Calculated properties

AcAg2InF8 in P2/m was studied in r2SCAN, where its volume equals 15.3 Å³/atom. Within r2SCAN, Zr4Rh3Ge in Pm is found to have a volume of 18.5 Å³/atom. SrCu4Sn12 in Im-3 was studied in r2SCAN, where its volume equals 24.2 Å³/atom. LaPtAgAl2 in P4/nmm was studied in r2SCAN, where its volume equals 20.4 Å³/atom. Within r2SCAN, SrCaAgSn in F-43m is found to have a volume of 28.9 Å³/atom. Within r2SCAN, Ag3Zn3Al in P6_3/m is found to have a volume of 15.5 Å³/atom. Within r2SCAN, Mg3Pt2Cu in Cmmm is found to have a volume of 15.4 Å³/atom. Within r2SCAN, Pd3AgAu4 in I4/mmm is found to have a volume of 16.4 Å³/atom. Within r2SCAN, Fr2PdH6 in Fm-3m is found to have a volume of 21.5 Å³/atom. Within r2SCAN+rVV10, Li3Sr2USe6 in C2/m is found to have a volume of 25.3 Å³/atom. Within r2SCAN+rVV10, CaGd2Te4 in P2/m is found to have a volume of 34.7 Å³/atom. RhAsSe in Pca21 was studied in r2SCAN, where its volume equals 17.7 Å³/atom. Within r2SCAN, Zr2RuPdBi2 in I-42d is found to have a volume of 22.3 Å³/atom. Within r2SCAN+rVV10, Rb3Tl3PuBr8 in R-3m is found to have a volume of 40.0 Å³/atom. C12H12AlCl2N in P2_1 was studied in r2SCAN+rVV10, where its volume equals 10.9 Å³/atom. Within r2SCAN, CsBe2ScF8 in R-3 is found to have a volume of 15.5 Å³/atom. CaZrIr4Si4 in P4/mmm was studied in r2SCAN, where its volume equals 16.0 Å³/atom. Within r2SCAN+rVV10, RbTlCdI4 in P2_1/m is found to have a volume of 42.3 Å³/atom. Within r2SCAN, BiGa2AlO6 in C2/c is found to have a volume of 13.5 Å³/atom. Within r2SCAN, SrInAsO in P6_3mc is found to have a volume of 23.2 Å³/atom. La4SnSb2 in I-42d was studied in r2SCAN+rVV10, where its volume equals 32.7 Å³/atom. BaCo2Si2O7 in C2/c was studied in r2SCAN+U, where its volume equals 13.3 Å³/atom. When it is measured, the volume is 13.22 Å³/atom (diffraction). Within r2SCAN, Fe2RhPt in Pmmm is found to have a volume of 13.5 Å³/atom. Within r2SCAN, TiPdPtIn in F-43m is found to have a volume of 16.5 Å³/atom. Within r2SCAN+rVV10, FrCuPaSe3 in Cmcm is found to have a volume of 30.1 Å³/atom. Tl2HfTe3O12 in R-3m was studied in r2SCAN, where its volume equals 15.1 Å³/atom. Na2FeO3 in P-1 was studied in r2SCAN+U, where its volume equals 10.8 Å³/atom. SrAs in Pbca was studied in r2SCAN+rVV10, where its volume equals 30.1 Å³/atom. CsGaSnS4 in P2_1/m was studied in r2SCAN+rVV10, where its volume equals 29.0 Å³/atom. La2IrTe in R3m was studied in r2SCAN+rVV10, where its volume equals 30.2 Å³/atom. Within r2SCAN, La2NiPt3In2 in P3m1 is found to have a volume of 21.8 Å³/atom. Ta3Au4 in I4/mmm was studied in r2SCAN, where its volume equals 17.4 Å³/atom.